Simulation summary

With r2SCAN, we obtain for Pd₄AuIn (#12) (+1.6% biaxial strain in the (001) plane) an atomic volume of 16.3 Å³/atom.

Experiment gives unstrained H8NC3Cl (P21/c) a volume of 9.43 Å³/atom (293 K, diffraction). Calculations on H₈NC₃Cl (#14) (+2.4% uniaxial strain along [010]) with PBEsol yield an atomic volume of 9.4 Å³/atom.